DFT results

Formula	Space group	Theory	Volume [Å³ per atom]	measured
Cd$_{2}$OS	I$\bar{4}$2d	SevenNet-l3i5 (machine-learned potential)	21.1	-
KMg$_{4}$Bi$_{3}$ intermetallic	R$\bar{3}$m	PET-OMat-S (machine-learned potential)	33.2	-
Bi2Se2Te	Immm	DFT-PBEsol	33.3	Bi2Se2Te (R-3m): volume 29.43 Å³/atom (diffraction)
strontium palladium arsenide SrPdAs	P6$_{3}$/mmc	MACE-MPA-0 (machine-learned potential)	23.9	-